First-principles data

Compound	Space group	Theory	Cell volume per atom [A^3/atom]	observed
yttrium carbide (Y2C)	#164	r²SCAN	23.3	Y2C (R-3m): volume 22.71 Å³/atom (diffraction)
mercury zinc sulfide (Hg2ZnS3)	#36	Stillinger-Weber (force field)	23.2	-
intermetallic Y2Cu2Ga	#71	r²SCAN	19.6	-
ordered Hf3Te0.5S0.5	#23	optPBE-vdW	20.8	-
intermetallic Co3PdNi	#63	PBEsol	11.4	-
intermetallic HfZr3Ta4Nb4	#8	PBEsol	18.8	-
BeZn3Se2S2	#35	HSE06	19.9	-
intermetallic Ir8Ag5Rh	#38	r²SCAN	15.3	-
intermetallic Ti2TaCo	#123	EAM (force field)	16.1	-
Cs4Mg2Pb2As3P	Fmm2	r²SCAN	34.6	-
Cd2Hg2ZnSe4S	Cm	MACE-MPA-0 (machine-learned potential)	28.2	-
platinum bismuth antimonide (PtBiSb)	#198	SevenNet-0 (machine-learned potential)	25.1	-
potassium rubidium uranium oxide (KRbU2O6)	#225	PBE0	15.9	-
intermetallic HfNiGa	#189	PET-OMat-S (machine-learned potential)	15.5	-
Ti8C6SbAs	#10	GFN1-xTB (tight binding)	11.0	-
Rb2Sb2Al2O7	P-3m1	PBEsol	18.1	-
GdCuO2	R-3m	r²SCAN	16.0	-
ordered Sn0.5Ge0.5O2	#47	MACE-MPA-0+D3(BJ) (machine-learned potential)	11.1	-
intermetallic Rh3Ga	#139	r²SCAN	13.8	-
intermetallic Ca8Rh	#225	r²SCAN	39.1	-
intermetallic Zn2WCu12	#12	r²SCAN	12.2	-
calcium hafnium oxide (Ca2HfO4)	#55	MACE-MPA-0 (machine-learned potential)	13.4	-
Ag3SiTe4	#121	r²SCAN	30.5	-
ordered Sn0.75Si0.25O2	#71	SevenNet-l3i5 (machine-learned potential)	11.4	-